tetragonal terbium copper arsenide (TbCuAs2) in P4/nmm ((001)-plane biaxial strain: +0.75%) was studied in SevenNet-l3i5 (machine-learned potential), where its atomic volume equals 19 Å^3/atom. Experiment gives unstrained TbCuAs2 (P4/nmm) a volume of 18.83 Å³/atom (293 K, diffraction). monoclinic lanthanum molybdenum nitride (LaMoN3) in P21/m ((001)-plane biaxial strain: -1%) was studied in HSE06, where its d_max from La to its first coordination shell equals 2.524 angstrom. CaZnAs in C2/m was studied in HSE06, where its atomic volume equals 23 Å^3/atom. Within r2SCAN, cubic copper aluminum fluoride (CuAlF4) in P-43m is found to have a calculated bandgap energy of 0.9 eV. Within WC, orthorhombic copper molybdate (CuMoO4) in Cmcm is found to have a calculated bandgap energy of 0.0 eV. Pt4Cu5Al3 in P3m1 was studied in r2SCAN, where its density equals 12.11 g/cc, its average nearest-neighbor distance ⟨dNN⟩ equals 2.511 angstrom, its lattice parameter a equals 4.217 angstrom, its unit-cell parameter c equals 10.50 angstrom and its mean first-shell distance at the Pt site equals 2.754 angstrom. Within PBEsol, Pd7Pb in Fm-3m (at 6 GPa) is found to have an atomic volume of 15 Å^3/atom. Within PET-OMat-S (machine-learned potential), tetragonal Sc-Ti-Ni compound ScTiNi2 in P4/mmm is found to have an atomic volume of 15 Å^3/atom. Ca3Ni7SiGe in R-3m (R-3m order with 100% unlike pairs) was studied in HSE06, where its calculated bandgap energy equals 0.0 eV. hexagonal lutetium monotelluride (LuTe) in P-6m2 was studied in LDA, where its ΔHf equals -1.2 eV atom⁻¹. hexagonal niobium molybdenum chromium nitride (Nb2MoCrN4) in P-6m2 was studied in PBEsol, where its electronic density of states near the Fermi level (within about 0.2 eV) equals 0.437 states/eV per atom, its isotropic shear modulus μ (Hill approximation) equals 223.5 GPa, its Young's modulus E in the Hill approximation equals 552.3 GPa, its single-crystal elastic constant C11 equals 597.1 GPa, its single-crystal elastic constant C12 equals 193.7 GPa and its single-crystal elastic constant C13 equals 194.7 GPa. trigonal magnesium gallium tin oxide (MgGa2SnO6) in P-3m1 was studied in r2SCAN+D3(BJ), where its calculated smallest direct gap equals 1.033 eV. Within HSE06+D3(BJ), hexagonal TlGaSeTe in P-6m2 is found to have a ΔHf of -0.3 eV atom⁻¹. Within PBEsol, rhombohedral bismuth ruthenium aluminum oxide (Bi2RuAlO6) in R-3m is found to have an atomic volume of 12 Å^3/atom. hexagonal Sc-Pd-Sn compound ScPdSn in P-62m (uniaxial [0001] strain of +2%, laterally clamped) was studied in r2SCAN, where its electronic density of states near the Fermi level (within about 0.2 eV) equals 0.330 states/eV per atom, its strain-induced change in total energy equals 2.943 meV atom⁻¹ and its uniaxial stress σ (positive in tension) equals 2.371 GPa. monoclinic C5H5F3GaN in P21/c was studied in HSE06+D3(BJ), where its ΔHf equals -0.7 eV atom⁻¹.